1. Cl6 Hg3 S2 Zr1 (P21/c, No. 14): r2SCAN+rVV10 bulk modulus K 26 GPa
2. Y2Rh5SnSi2 (P4/mbm): DFT (r2SCAN) bulk modulus K 161 GPa
3. α-As2Te3 (C2/m): r2SCAN+rVV10 bulk modulus K 26 GPa [experimental value: bulk modulus = 24 GPa (powder, high-pressure X-ray diffraction)]
4. Ge2 Mg3 Ru3 Si1 (P-62m, No. 189): DFT (r2SCAN) bulk modulus K 145 GPa